First-principles data

| compound | symmetry | system | theory | calculated direct band gap [eV] | measured |
|---|---|---|---|---|---|
| GeSb2Se2Te2 | - | sheet, -1.5% uniaxial strain along a shortest lattice vector | rVV10 | 0.510 | - |
| SnO | Cmc21 | at 6 GPa | DFT (LDA) | 1.246 | SnO (P4/nmm) at ambient pressure: smallest direct gap 2.5 eV |
| CdHgTe2 | Cm, monoclinic | - | r2SCANh | 0.670 | - |
| Li2SbVO6 | R-3 | on the lattice of Li2SbNbO6 | hybrid DFT (HSE06) | 3.010 | - |
| K3Ta2NbO9 | P4/mmm | +1% biaxial strain in the (110) plane | vdW-DF | 2.227 | - |
| BiAlO3 | R3m | at 2.5 GPa | DFT (PBEsol) | 2.793 | - |
| Sr2ZrTiO6 | I4/m | -1.5% uniaxial strain along [110] | mBJ | 3.647 | - |
| In2GaAlN4 | Pc, monoclinic | biaxially strained by +0.8% in the (001) plane | mBJ | 1.857 | - |
| Ta2O5 (tantalum pentoxide) | Cmmm, orthorhombic | biaxially strained by +0.8% in the (001) plane | DFT (PBEsol) | 2.718 | unstrained Ta2O5 (Amm2): band gap 4.0 eV (powder, diffuse reflectance) |
| R-niobium pentoxide | C2/m, monoclinic | [100] axis strained uniaxially by +2% | HSE06@PBE | 4.715 | unstrained Nb2O5 (orthorhombic, Pbam): band gap 3.5 eV |
| Rb2SnI6 | Fm-3m | -1.2% biaxial strain in the (001) plane | hybrid DFT (HSE06) | 0.815 | - |
| H2ZnSO5 | P-1, triclinic | - | mBJ | 7.217 | - |
| In2GaAlP4 | R3m, rhombohedral | - | GW (G₀W₀@PBE) | 1.641 | - |
| HfSiO4 | P63mc | - | DFT (PBEsol) | 4.898 | - |
| Sn2GeSiO8 | Pm, monoclinic | biaxially strained by +3% in the (001) plane | PBE+D3(BJ) | 1.205 | - |
| SnGeSe2 | - | 2D form, biaxial strain ε_∥ = +2.4% | HSEsol | 1.788 | - |
| PbHfS3 | Pnma, orthorhombic | - | HSE06@PBE | 2.425 | - |
| Sn2Ge2Se3Te | Pm, monoclinic | [010] axis strained uniaxially by -0.8% | HSE06@PBE | 0.959 | - |
| YScAlN3 | Cm, monoclinic | [010] axis strained uniaxially by +3% | DFT (r2SCAN) | 1.365 | - |
| Ge3Si | P-6m2, hexagonal | [0001] axis strained uniaxially by +2% | PBE0 | 1.599 | - |
| Li6PAs | P-6m2, hexagonal | - | DFT (LDA) | 1.992 | - |
| In3AlN4 | Pm, monoclinic | biaxially strained by -1.5% in the (001) plane | DFT (r2SCAN) | 0.761 | - |
| WMo3O12 | - | sheet | HSEsol | 1.916 | - |
| In4Ga4P5As3 | Cm, monoclinic | - | PBE+D3 | 0.309 | - |